Calculations on HfZr2S2Te3Se in Cm, monoclinic with HSE06+D3(BJ) yield an electronic DOS in a window of about ±0.4 eV centered on the Fermi energy of 0.130 states/eV per atom.
Calculations on Sc4TiIr5 in P4/mmm, tetragonal with OFR2 yield an electronic DOS in a window of about ±0.4 eV centered on the Fermi energy of 0.446 states/eV per atom.
Calculations on neutral antisite yttrium on the calcium sublattice in CaY2Al9 in R-3m, rhombohedral (48-atom simulation cell) with vdW-DF2 yield an electronic DOS in a window of about ±0.4 eV centered on the Fermi energy of 0.478 states/eV per atom.
With HSE, we obtain for a tantalum-on-titanium substitution (site 1 of 3) in Ti5Ge in C2/m, monoclinic (1 out of 30) an electronic DOS in a window of about ±0.4 eV centered on the Fermi energy of 0.681 states/eV per atom.
Calculations on a neutral interstitial nitrogen atom in TiVGe in I4/mmm, tetragonal (30-atom simulation cell) with TPSS yield an electronic DOS in a window of about ±0.4 eV centered on the Fermi energy of 0.542 states/eV per atom.
Calculations on Zr2TiVS8 in P2/m, monoclinic with r2SCAN+rVV10 yield an electronic DOS in a window of about ±0.4 eV centered on the Fermi energy of 0.261 states/eV per atom, a spin polarization around the Fermi energy of 70.05 % and a highest spin moment of any atom of 1.243 Bohr magnetons.
Calculations on Ag12AlGa5 in P-62m, hexagonal with HSE yield an electronic DOS in a window of about ±0.4 eV centered on the Fermi energy of 0.279 states/eV per atom and a mixing energy relative to Ag2Al and Ag2Ga in the P-62m structure of -0.483 meV/atom.
Calculations on a hafnium-on-scandium substitution in ScZrRuIr in F-43m, cubic (1 out of 8) with r2SCAN+SOC yield an electronic DOS in a window of about ±0.4 eV centered on the Fermi energy of 0.407 states/eV per atom.
With optB86b-vdW, we obtain for neutral antisite germanium on the ruthenium sublattice in ordered RuGe0.5Si0.5 in Fm-3m, cubic (32-atom simulation cell) an electronic DOS in a window of about ±0.4 eV centered on the Fermi energy of 0.311 states/eV per atom.
With DFT-LDA, we obtain for a neutral missing nickel atom in NiAg2Cu5 in Pmmm, orthorhombic (32-atom simulation cell) an electronic DOS in a window of about ±0.4 eV centered on the Fermi energy of 0.413 states/eV per atom.
Calculations on a lanthanum-on-strontium substitution in Sr2PtNiO6 in R-3, rhombohedral (1 out of 6) with r²SCAN (remark: doubtful: the cell isn't fully relaxed) yield an electronic DOS in a window of about ±0.4 eV centered on the Fermi energy of 0.612 states/eV per atom, a spin polarization around the Fermi energy of -43.61 %, a cell spin magnetic moment of 10.72 Bohr magnetons and a highest spin moment of any atom of 1.752 Bohr magnetons.
Calculations on PtZn3 in C2/m, monoclinic with GGA-PBEsol yield an electronic DOS in a window of about ±0.4 eV centered on the Fermi energy of 0.287 states/eV per atom.
Calculations on Cr4FeAl6 in Immm, orthorhombic with r²SCAN (remark: not the ground state) yield an electronic DOS in a window of about ±0.4 eV centered on the Fermi energy of 0.430 states/eV per atom, a spin polarization around the Fermi energy of -17.12 % and a highest spin moment of any atom of 3.082 Bohr magnetons.
Calculations on Ti3SnC in Cmcm, orthorhombic with DFT-LDA yield an electronic DOS in a window of about ±0.4 eV centered on the Fermi energy of 0.693 states/eV per atom.
Calculations on L10 CoPt with GGA-PBEsol yield an electronic DOS in a window of about ±0.4 eV centered on the Fermi energy of 1.168 states/eV per atom, a spin polarization around the Fermi energy of -54.13 % and a highest spin moment of any atom of 1.883 Bohr magnetons. Experiment gives CoPt (P4/mmm) an ordered moment of 1.7 μB (for Co, on a powder).
With GGA-PBEsol, we obtain for a neutral W vacancy in Ti4WAl2C3 in R3m (40-atom cell) an electronic DOS in a window of about ±0.4 eV centered on the Fermi energy of 0.361 states/eV per atom.
With WC, we obtain for Mo5B2P in I4/mcm, tetragonal an electronic DOS in a window of about ±0.4 eV centered on the Fermi energy of 0.661 states/eV per atom.
With r²SCAN, we obtain for MgV2O4 in I41/amd, tetragonal (remark: doubtful: the run may have ended in a false, metastable or unconverged electronic or spin state) an electronic DOS in a window of about ±0.4 eV centered on the Fermi energy of 0.452 states/eV per atom.
With AM05, we obtain for Ba2LaHfO6 in C2/m, monoclinic an electronic DOS in a window of about ±0.4 eV centered on the Fermi energy of 0.922 states/eV per atom.
With r²SCAN, we obtain for Y6PSb5 in C2/m an electronic DOS in a window of about ±0.4 eV centered on the Fermi energy of 0.126 states/eV per atom.
Calculations on a molybdenum-on-tantalum substitution (next to 6 Ir, 5 Si and 4 Ta) in ZrTa3Ir4Si4 in Pm, monoclinic (1 out of 6) with GGA-PBEsol yield an electronic DOS in a window of about ±0.4 eV centered on the Fermi energy of 0.404 states/eV per atom.
Calculations on a neutral native titanium interstitial in TiNbC in R3m, rhombohedral (24-atom simulation cell) with r²SCAN yield an electronic DOS in a window of about ±0.4 eV centered on the Fermi energy of 0.579 states/eV per atom.
With AM05, we obtain for Hf4ZrCu in P4/mmm an electronic DOS in a window of about ±0.4 eV centered on the Fermi energy of 1.060 states/eV per atom.
With BEEF-vdW, we obtain for ordered Ta0.5Nb0.5MoP2 in P3m1, trigonal an electronic DOS in a window of about ±0.4 eV centered on the Fermi energy of 0.415 states/eV per atom.
With revTPSS, we obtain for Li3Zn5Ag6 in Amm2 an electronic DOS in a window of about ±0.4 eV centered on the Fermi energy of 0.285 states/eV per atom.
With r²SCAN, we obtain for P substituting for As in Zr4SnC2As in P-6m2 (1 in 4) an electronic DOS in a window of about ±0.4 eV centered on the Fermi energy of 0.330 states/eV per atom.
With GGA-PBEsol, we obtain for a gallium-on-boron substitution in ZrCo3B2 in P6/mmm, hexagonal (1 out of 12) an electronic DOS in a window of about ±0.4 eV centered on the Fermi energy of 0.546 states/eV per atom.
With GGA-PBEsol, we obtain for SrCu2O3 in P2/m, monoclinic (remark: doubtful: it relaxed to a cell whose proportions differ from the given one's by over 8%) an electronic DOS in a window of about ±0.4 eV centered on the Fermi energy of 0.303 states/eV per atom.
With mBEEF, we obtain for Be substituting for Si in Fe3Si in Fm-3m (1 in 8) an electronic DOS in a window of about ±0.4 eV centered on the Fermi energy of 0.780 states/eV per atom, a spin polarization around the Fermi energy of -38.59 % and a highest spin moment of any atom of 2.526 Bohr magnetons.
Calculations on LiAg4Zn4 in I4/mmm, tetragonal with r²SCAN yield an electronic DOS in a window of about ±0.4 eV centered on the Fermi energy of 0.251 states/eV per atom.
With DFT-LDA, we obtain for SnSTe in R3m, rhombohedral an electronic DOS in a window of about ±0.4 eV centered on the Fermi energy of 0.328 states/eV per atom.
Calculations on GeSi3C3Sn in P1 with HISS yield an electronic DOS in a window of about ±0.4 eV centered on the Fermi energy of 0.089 states/eV per atom.